First-principles data

## ordered Hf$_{0.25}$Ti$_{0.75}$O$_2$ [Cm, monoclinic], +3.6% shear, axes [001] and [010]
DFT (PBEsol) results
energy relative to the unstrained cell: 2.374 meV/atom
shear stress: 1.701 GPa

## BeCd$_3$S$_2$Se$_2$ [P3m1, trigonal]
DFT (PBEsol) results
electron effective mass: 0.12 m_e

## chalcopyrite MgSiN2 [I-42d]
PW91 results
bulk modulus: 168 GPa
lab value: MgSiN2 (Pna21): bulk modulus = 184 GPa (powder)

## Sr2TiSnO6 [I4/m], -0.8% uniaxial strain along [001]
DFT (PBEsol) results
lattice constant a: 5.598 Å
lattice constant c: 7.965 Å
density: 5.824 g/cm³
mean distance to the nearest neighbour: 2.087 Å
shortest distance from Sn to its first shell of neighbours: 2.042 Å
longest distance from Sn to its first shell of neighbours: 2.055 Å

## LiLa4CuO8 [Cmmm], +1.6% uniaxial strain along [100]
DFT-LDA results
longest distance from Cu to its first shell of neighbours: 1.799 Å
mean transverse strain: -0.456 %

## ordered CsIn$_{0.5}$Ga$_{0.5}$Se$_2$ [I$\bar{4}$2m, tetragonal]
DFT-LDA results
hole mass (harmonic mean over directions): 0.508 m_e

## NbP [P6$_3$/mmc, hexagonal], from an initial WZ structure
AM05 results
remark: doubtful
mean Fermi velocity: 4.332 10⁵ m/s

## ordered Sn$_{1.5}$Ge$_{0.5}$C [I$\bar{4}$m2, tetragonal], uniaxially strained by +1% along [110]
DFT (PBE) results
energy relative to the unstrained cell: 0.491 meV/atom
uniaxial stress, positive in tension: 0.909 GPa

## SnI$_2$, nanosheet
HSE06 hybrid DFT results
computed band gap: 2.67 eV

## InPS$_4$ [I$\bar{4}$, tetragonal]
PBE0@PBE results
computed band gap: 4.11 eV
lab value: band gap = 3.44 eV

## zinc-blende CdTe [F-43m], +1% uniaxial strain along [001], other dimensions held
r2SCAN meta-GGA results
mean distance to the nearest neighbour: 2.849 Å
shortest distance from Cd to its first shell of neighbours: 2.849 Å
longest distance from Cd to its first shell of neighbours: 2.849 Å

## Si$_2$CGe [P3m1, trigonal]
PW91 results
remark: doubtful: it includes the strain energy of another functional's geometry
formation energy: 0.36 eV/atom

## ordered Ba$_{0.5}$Ca$_{0.5}$MgZn [Amm2, orthorhombic]
DFT (PBE) results
longest distance from Mg to its first shell of neighbours: 3.636 Å

## In$_2$GaPAs$_2$ [P3m1, trigonal], uniaxial strain ∥ [0001]: +3%, transverse dimensions constant
SevenNet-l3i5 (machine-learned potential) results
remark: without LO-TO splitting
highest zone-center phonon: 318 cm-1

## ordered Cd$_{0.25}$Hg$_{0.25}$Zn$_{0.5}$S [P3m1, trigonal], (0001)-plane biaxial strain: +2.4%, cell clamped out of plane
DFT (PBEsol) results
energy relative to the unstrained cell: 10.32 meV/atom
mean in-plane stress, positive in tension: 3.174 GPa

## Li2TaNbO6 [R3], +2.4% uniaxial strain along [0001]
DFT (PBEsol) results
mean transverse strain: -0.652 %